| Crystal | Symmetry | System | Method | Result | measured |
|---|---|---|---|---|---|
| InAlSe$_{3}$ | Cc | - | DFT (PBEsol) | volume 27 Å³ per atom | - |
| K$_{2}$NiAs$_{2}$ | Cmcm | - | r2SCAN meta-GGA | volume 26 Å³ per atom | volume 26.32 Å³/atom (diffraction) |
| brannerite-type CdV2O6 | C2/m | (010) surface, 7.1 Å film | DFT (PBEsol) | mean distance to the nearest neighbour 1.762 Å; distance between the film's outermost nuclei 5.789 Å; shortest distance between two atoms 1.639 Å | - |
| Li$_{7}$ZnSi$_{4}$ | R3m | close pair | SevenNet-l3i5 (machine-learned potential) | interaction energy of the pair (negative for attraction) 0.066 eV | - |